CaBPO5 (P3121): theory against experiment

Density. Calculations give 3.16 g/cm³ with DFT (r2SCAN). In the lab it is 3.15 g/cm³ (trigonal, X-ray density) and 3.106 g/cm³ (hexagonal).

Lattice constant c. Calculations give 6.727 Å with DFT (r2SCAN). Measurements give 6.612 Å (trigonal) and 6.616 Å (powder X-ray diffraction).

Volume. Calculations give 10.63 Å³/atom with DFT-PBEsol, 11 Å³/atom with SevenNet-l3i5 (machine-learned potential) and 10.64 Å³/atom with DFT (r2SCAN). Experiment gives 10.65 Å³/atom (diffraction).

Lattice constant a. Calculations give 6.626 Å with DFT (r2SCAN). Experiment gives 6.684 Å (trigonal) and 6.68 Å (trigonal).